{"compound": "PdPb2", "space_group": "I4/mcm", "lab value": "a = 6.863, c = 5.84 Å (powder XRD)", "method": "DFT-PBEsol", "cell length a [Å]": 6.880, "unit-cell parameter c [Å]": 5.808, "ρ [g/cm3]": 12.58, "mean nearest-neighbour distance [Å]": 2.940}
{"compound": "Ni8GeSi7", "space_group": "Pm, No. 6", "method": "PET-OMat-S (machine-learned potential)", "B0 [GPa]": 160}
{"compound": "TiZrMn2O6", "space_group": "R3, No. 146", "system": "ε_biax = +1.5% in the (0001) plane", "method": "LAK", "remark": "doubtful: it includes the strain energy of another functional's geometry", "energy relative to the unstrained structure [meV/atom]": -16.05}
{"compound": "Mn2SeTe", "space_group": "P3m1, No. 156", "system": "lattice parameters set to Zn2SeTe values", "method": "DFT-PBE", "mean nearest-neighbour distance [Å]": 2.533, "avg. NN distance at the Mn site (4 neighbors) [Å]": 2.588}
{"compound": "AlGa3As4", "space_group": "Amm2, No. 38", "system": "external pressure of 4 GPa", "method": "DFT-PBE", "cell length a [Å]": 4.003, "lattice constant b [Å]": 7.999, "unit-cell parameter c [Å]": 11.29, "ρ [g/cm3]": 4.921, "mean nearest-neighbour distance [Å]": 2.445, "minimum distance from Al to its nearest neighbors [Å]": 2.439}
{"compound": "Li8TiO6", "space_group": "R-3", "system": "at 9 GPa", "method": "WC", "cell volume per atom [Å³/atom]": 7.8}
{"compound": "Bi2Pb2Se5", "space_group": "P-3m1, No. 164", "method": "DFT-HSE06", "theoretical lowest direct bandgap [eV]": 0.846}
{"compound": "BeCd2HgSe4", "space_group": "Pmm2", "method": "DFT (LDA)", "remark": "doubtful: it includes the strain energy of another functional's geometry", "formation energy from the elements [eV per atom]": -0.48}
{"compound": "TiZrHfN3", "space_group": "Imm2, No. 44", "system": "ε_biax = -2% in the (001) plane", "method": "DFT-PBE", "density of states within about 0.2 eV of the Fermi energy [states/eV per atom]": 0.385, "energy relative to the unstrained structure [meV/atom]": 15.02, "mean in-plane stress (negative in compression) [GPa]": -10.91}
{"compound": "tungsten trisulfide", "space_group": "Pm-3m, No. 221", "method": "DFT-PBEsol", "B0 [GPa]": 104}
{"compound": "cubic perovskite MoCaO3", "system": "external pressure of 3 GPa", "lab value": "MoCaO3 (perovskite type, Pnma) at ambient pressure: density 5.171 g/cm³ (X-ray cell volume)", "method": "DFT-PBE", "cell length a [Å]": 3.936, "ρ [g/cm3]": 5.010, "mean nearest-neighbour distance [Å]": 2.131, "minimum distance from Mo to its nearest neighbors [Å]": 1.968, "distance from Mo to its farthest first-shell neighbor [Å]": 1.968, "volumetric strain [%]": -1.531}
{"compound": "Fe3MnCu4O8", "space_group": "R-3m, No. 166", "method": "DFT-r2SCAN", "net spin moment [μB/atom]": 0.06}